W2MoO9 [Cmmm]; PET-OMat-S (machine-learned potential); bulk modulus: 164 GPa
rhombohedral ordered Cd0.5Zn0.5S0.5Se0.5 [R3m], fixed HgZnSSe cell; PET-OMAD-S (machine-learned potential); bulk modulus: 58 GPa
bct carbon [I4/mmm]; MACE-MPA-0+D3(BJ) (machine-learned potential); bulk modulus: 425 GPa; vs expt.: C (cubic, Fd-3m): bulk modulus = 442 GPa (298 K)
tetragonal ordered CaZr0.5Ti0.5O3 [P4/mmm], fixed Pb2ZrTiO6 cell; DFT (PBEsol); bulk modulus: 146 GPa
rhombohedral ordered Hg0.5Zn0.5Se0.5Te0.5 [R3m]; DFT (PBEsol); bulk modulus: 51 GPa
tetragonal ordered ZnS0.5Se0.5 [P-4m2]; r²SCAN+D3(BJ)-ATM; bulk modulus: 74 GPa
NaCl-type tin monosulfide, fixed PbS cell; DFT (PBEsol); bulk modulus: 44 GPa; vs expt.: SnS (Pnma): bulk modulus = 36.6 GPa (synchrotron powder XRD under pressure)
ZrTaCN [P4/mmm]; PET-MAD-S 1.6 (machine-learned potential); bulk modulus: 229 GPa
CuPt-type In0.5Ga0.5As; PET-OMAD-S (machine-learned potential); bulk modulus: 57 GPa
alpha-manganese sulfide; DFT-LDA (remark: not the ground state; doubtful); bulk modulus: 79 GPa; vs expt.: bulk modulus = 81 GPa (alabandite, isothermal, static compression)
RuO2 [Pa-3]; vdW-DF-C09; bulk modulus: 318 GPa; vs expt.: bulk modulus = 399 GPa (cubic Pa-3)
trigonal TaZrHfN3 [P3m1]; SevenNet-l3i5 (machine-learned potential); bulk modulus: 268 GPa